DFT results

Measurements on ZrO2 (P21/c) find a smallest direct gap of 5.3 eV (monoclinic, electron energy loss spectroscopy) and a band gap of 5.5 eV. Calculations on m-ZrO₂ with DFT-HSE06 yield a theoretical minimum direct energy gap of 5.26 eV and a theoretical E_g^SOC of 5.21 eV. When ZnS (zinc-blende, F-43m) is measured, the band gap is 3.67 eV (298 K, direct, optical absorption). Calculations on 10H-ZnS (P6₃mc, #186) with DFT-HSE06 yield a theoretical minimum direct energy gap of 3.39 eV. Experimentally, MgSiAs2 (I-42d) has an optical gap of 1.83 eV (at an unstated temperature) and a band gap of 1.83 eV. With HSE06+D3, we obtain for chalcopyrite MgSiAs₂ a theoretical minimum direct energy gap of 1.68 eV, a theoretical E_g^SOC of 1.64 eV, a density ρ of 3.74 g cm⁻³ and an E_compound − E_competing phases of -5 meV atom⁻¹. Calculations on the gallium molybdenum oxide Ga₂MoO₆ (P4₂/mnm, #136) with DFT-HSE06 yield a theoretical minimum direct energy gap of 2.00 eV and a theoretical E_g^SOC of 2.00 eV. Calculations on CdAl₄P₄Se (R3m, #160) with DFT-HSE06 yield a theoretical minimum direct energy gap of 3.13 eV and a theoretical E_g^SOC of 2.14 eV. Calculations on Ti2Si2O7 (C2/m) with DFT-HSE06 yield a theoretical minimum direct energy gap of 3.20 eV. With DFT-HSE06, we obtain for rhombohedral BiAlO3 (R3c) a theoretical minimum direct energy gap of 4.14 eV and a theoretical E_g^SOC of 3.71 eV. With r2SCAN+rVV10, we obtain for the mercury zinc sulfide Hg₂ZnS₃ (Cc, #9) a theoretical minimum direct energy gap of 0.54 eV and a theoretical E_g^SOC of 0.52 eV. Measurements on BaMoO4 (I41/a) find an optical gap of 4.3 eV (scheelite, powder, solid-state synthesis at 900 C, crystallite size 154 nm, UV-Vis absorption) and a density of 4.975 g/cm³ (298 K). Calculations on scheelite-type BaMoO₄ with HSEsol yield a theoretical minimum direct energy gap of 5.73 eV, a density ρ of 5.07 g cm⁻³ and an E_compound − E_competing phases of -105 meV atom⁻¹. With DFT-HSE06, we obtain for the beryllium gallium telluride BeGa₂Te₄ (I4̄, #82) a theoretical minimum direct energy gap of 1.89 eV. Calculations on RbHf₂(AsO₄)₃ (R3̄c, #167) with DFT-r2SCAN yield a theoretical minimum direct energy gap of 5.13 eV. Experimentally, CrOCl (Pmmn) has a band gap of 2.8 eV. With DFT-HSE06, we obtain for CrOCl (Pmmn, #59) a theoretical minimum direct energy gap of 3.52 eV.